Calculated properties

compound & space group & system & theory & remark & result & measured \\
\hline
monoclinic molybdenum ditelluride & - & - & LDA & - & electronic density of states near the Fermi level (within about 0.4 eV) 0.377 states/eV per atom & - \\
HfTi7Si7Ge & Pm & at 4.5 GPa & GGA-PBEsol & - & electronic density of states near the Fermi level (within about 0.4 eV) 0.372 states/eV per atom & - \\
ZrTa$_2$C$_3$ & C2/m & - & r2SCAN+SOC & - & electronic density of states near the Fermi level (within about 0.4 eV) 0.271 states/eV per atom & - \\
AlTaSe$_4$ & P$\bar{6}$m2 & at the lattice parameters of AlTaS$_4$ & PBE+rVV10L & - & electronic density of states near the Fermi level (within about 0.4 eV) 0.565 states/eV per atom & - \\
Lu$_2$CoRu$_5$B$_4$ & Cmmm & biaxially strained by -1% in the (010) plane & AM05 & - & electronic density of states near the Fermi level (within about 0.4 eV) 0.635 states/eV per atom; ΔE vs. the undeformed cell 2.879 meV per atom; half-trace of the in-plane stress tensor (compression negative) -4.013 GPa & - \\
Nb6WC2O5 & P3m1 & - & revTPSS & - & electronic density of states near the Fermi level (within about 0.4 eV) 0.321 states/eV per atom & - \\
W$_3$SnSe$_5$Te$_3$ & Pm & ε_[010] = -4.5%, uniaxial & vdW-DF2 & - & electronic density of states near the Fermi level (within about 0.4 eV) 0.264 states/eV per atom & - \\
IrMnS$_4$ & P2$_1$/c & - & SCAN & doubtful & electronic density of states near the Fermi level (within about 0.4 eV) 0.110 states/eV per atom & - \\
Tl2Ba2CuO6 & Cmce & -2.4% biaxial strain in the (001) plane, other dimensions held & GGA-PBE & - & electronic density of states near the Fermi level (within about 0.4 eV) 0.141 states/eV per atom; ΔE vs. the undeformed cell 11.85 meV per atom & - \\
Zr$_5$TiN$_6$ & Pmmm & biaxially strained by -2% in the (001) plane & rSCAN & - & electronic density of states near the Fermi level (within about 0.4 eV) 0.335 states/eV per atom & - \\
CuCo$_2$ & P$\bar{6}$m2 & - & WC & - & electronic density of states near the Fermi level (within about 0.4 eV) 0.896 states/eV per atom; spin polarisation near the Fermi level -58.24 %; maximum spin magnetic moment on a single atom 1.693 μB & - \\
nickel germanide (NiGe) & Pnma & at the lattice parameters of PtGe & GGA-PBE & - & electronic density of states near the Fermi level (within about 0.4 eV) 0.457 states/eV per atom & - \\
CdCu$_3$S$_4$ & P3m1 & - & GGA-PBEsol & - & electronic density of states near the Fermi level (within about 0.4 eV) 0.669 states/eV per atom & - \\
CrAu4 & I4/m & spins ferromagnetic & WC & - & electronic density of states near the Fermi level (within about 0.4 eV) 0.561 states/eV per atom; spin polarisation near the Fermi level 39.65 %; maximum spin magnetic moment on a single atom 3.483 μB & CrAu4 (Au4X structure, I4/m): ordered moment = 3.2 μB (for Cr, literature magnetic measurement) \\
Lu$_2$Bi$_2$AsCl & P3m1 & P = 4 GPa & r2SCAN+D3(BJ) & - & electronic density of states near the Fermi level (within about 0.4 eV) 0.579 states/eV per atom & - \\
Si2CGe & P3m1 & at 16 GPa & GGA-PBEsol & - & electronic density of states near the Fermi level (within about 0.4 eV) 0.250 states/eV per atom & - \\
V2O5 & Pmm2 & - & GGA-PBEsol & - & electronic density of states near the Fermi level (within about 0.4 eV) 0.162 states/eV per atom & - \\
Co3Ni3Sn4S4 & Cm & - & GGA-PBEsol & - & electronic density of states near the Fermi level (within about 0.4 eV) 0.631 states/eV per atom & - \\
Ti$_2$Ni & Fd$\bar{3}$m & P = 4.5 GPa & GGA-PBEsol & doubtful: the average over energy may be far from the value at the Fermi level itself, and can even change the other way & electronic density of states near the Fermi level (within about 0.4 eV) 1.437 states/eV per atom & - \\
TiTa$_5$Pt$_6$ & P2/m & P = 12 GPa & LDA (VWN) & - & electronic density of states near the Fermi level (within about 0.4 eV) 0.609 states/eV per atom & - \\
WSiC$_2$ & P3m1 & 38% unlike-species pairs, P3m1 ordering & r²SCAN & - & electronic density of states near the Fermi level (within about 0.4 eV) 0.354 states/eV per atom; total-energy difference E − E(ordered P63mc) -71.75 meV per atom & - \\
Ti$_2$TaVS$_8$ & Cmm2 & - & GGA-PBEsol & - & electronic density of states near the Fermi level (within about 0.4 eV) 0.462 states/eV per atom; spin polarisation near the Fermi level 34.21 % & - \\
LaIr$_3$GeSi & P6/mmm & - & GGA-PBEsol & - & electronic density of states near the Fermi level (within about 0.4 eV) 0.291 states/eV per atom; total-energy difference E − E(ordered P$\bar{6}$m2) -10.09 meV per atom & - \\
PdNi$_7$Si$_8$ & Cm & - & GGA-PBEsol & - & electronic density of states near the Fermi level (within about 0.4 eV) 0.275 states/eV per atom & - \\